First-principles data

## LaTaO4 in P-4m2
LDA results
formation energy from the elements: -3.30 eV per atom

## Mg$_{2}$OsH$_{6}$ in Fm$\bar{3}$m
SevenNet-0 (machine-learned potential) results
volume per atom: 8.3 Å^3/atom

## bct Sn in I4/mmm
PBEsol results
density of states within about 0.4 eV of the Fermi energy: 0.544 states/eV per atom
highest zone-center phonon frequency of the computed cell: 99.41 cm^-1

## W$_{3}$MoSSe$_{7}$ in P3m1, under biaxial strain of +2% in the (0001) plane, other dimensions fixed
GFN1-xTB (tight binding) results
electron effective mass m*: 0.63 m_0

## In2AlPSb2 in P3m1
PBE results
remark: without LO-TO splitting
highest-frequency Γ mode without LO–TO splitting: 310 cm^-1

## CoPtPd$_{2}$Si$_{4}$ in Pm, +2% [010] uniaxial strain, lateral dimensions fixed
PBEsol results
average nearest-neighbor distance: 2.364 angstrom
shortest bond length from Si to its first coordination sphere: 2.321 angstrom
first-shell Si bond distance (max.): 2.677 angstrom

## HfZrO$_{4}$ in I$\bar{4}$m2, +3% [110]/[001] shear strain
PBEsol results
strain energy per atom: 0.848 meV/atom
stress in shear: 0.662 GPa

## GeSn3O8 in C2/m
PBE results
remark: doubtful: the gap is so narrow that the bands may be inverted
electron effective mass m*: 0.13 m_0

## Nb3WO8 in Cmmm
LAK results
density of states within about 0.4 eV of the Fermi energy: 0.398 states/eV per atom

## Ga$_{2}$PBi in R3m, uniaxially strained by -3% along [0001]
SevenNet-l3i5 (machine-learned potential) results
volume per atom: 26.0 Å^3/atom

## TiHfC$_{2}$ in R3m
LDA results
theoretical minimum vertical band gap: 0.226 eV

## In$_{2}$Ga$_{3}$Sb$_{5}$ in I$\bar{4}$m2, under biaxial strain of +2.4% in the (001) plane
PBEsol results
remark: doubtful
strain energy per atom: 6.561 meV/atom

## WCoNiSi$_{6}$ in I4mm, at a pressure of 6 GPa
SevenNet-0 (machine-learned potential) results
volume per atom: 13.5 Å^3/atom

## Al$_{2}$PAs in Ima2
HSE06@PBE results
theoretical bandgap energy: 1.93 eV

## AlCu in R$\bar{3}$m
EAM (force field) results
volume per atom: 13.0 Å^3/atom
measured: AlCu (C2/m): volume = 14.03 Å³/atom (diffraction)

## Mn$_{2}$FeNi in P2/m, under biaxial strain of +0.8% in the (001) plane
r²SCAN results
remark: doubtful
volume per atom: 13.2 Å^3/atom